DFT results

HgPb3S4 in P-43m; GGA-PBEsol; cell volume per atom 32.3 Å³ per atom
YPdZnGe2 in I-4m2; BEEF-vdW; cell volume per atom 18.6 Å³ per atom
Nb3Mo3PtAl in R3; MACE-MPA-0 (machine-learned potential); cell volume per atom 16.6 Å³ per atom
SnGe2SeTe2 in P3m1; r2SCAN+rVV10; cell volume per atom 27.4 Å³ per atom
Au2Ga2S3Se in C2; GAM; cell volume per atom 24.9 Å³ per atom
Mg2GeO4 in Imma; rigid-ion Morse (force field); cell volume per atom 10.6 Å³ per atom [observed: Mg2GeO4 (Fd-3m): volume 10.01 Å³/atom (diffraction)]
Er2BiTe in R-3m; HSE; cell volume per atom 29.6 Å³ per atom
LiCdInSe3 in Cm; DFT-LDA; cell volume per atom 25.6 Å³ per atom
Ti3VSi4 in Pmmm; r2SCAN+D3(BJ); cell volume per atom 13.7 Å³ per atom
Sc4Ag4AlIn3 in Imm2; r²SCAN; cell volume per atom 20.3 Å³ per atom
HfPdNi2Ge2 in P4mm, +1% biaxial strain parallel to (001); DFT-LDA; cell volume per atom 14.1 Å³ per atom
HgMoO4 in C2/c, +1.6% [100] uniaxial strain; r²SCAN; cell volume per atom 13.7 Å³ per atom [observed: unstrained HgMoO4 (C2/c): volume 13.58 Å³/atom (diffraction)]
Ag2CdGeSeTe3 in Cm; r²SCAN; cell volume per atom 30.7 Å³ per atom
Ta2FeCoNi4 in Cmmm; GGA-PBEsol; cell volume per atom 11.9 Å³ per atom
Ru, -2% [1-100] uniaxial strain; GGA-PBEsol; cell volume per atom 13.2 Å³ per atom [observed: unstrained Ru (P63/mmc): volume 13.55 Å³/atom (diffraction)]
Pb5S3Se2 in R-3m, -3% [0001] uniaxial strain; r2SCAN+rVV10; cell volume per atom 27.0 Å³ per atom